Calculated properties

compound; symmetry; system; functional; result; observed
CaGa₂As₂; R3̄m; -; r²SCAN; "density ρ 4.77 g/cm³; formation energy ΔEcp relative to the most competing phases -25 meV atom⁻¹; cohesion energy 3.48 eV atom⁻¹"; CaGa2As2 (trigonal): density = 4.793 g/cm³ (200 K, calculated from X-ray cell)
ScAg₂Al; Fm3̄m; -; GGA-PBE; volume 18.0 A^3/atom; volume = 17.68 Å³/atom (diffraction)
PNH3Cl3; Cmc21; no spin; r2SCAN+D4; formation enthalpy -0.62 eV atom⁻¹; -
Li₂PdO₂; P4̄m2; -; r²SCAN; formation enthalpy -1.39 eV atom⁻¹; -